{"compound": "YCoIn5", "space_group": "P4/mmm", "method": "r2SCAN meta-GGA", "lattice constant a [Å]": 4.546, "lattice constant c [Å]": 7.459, "experiment": "a = 4.551, c = 7.433 Å"}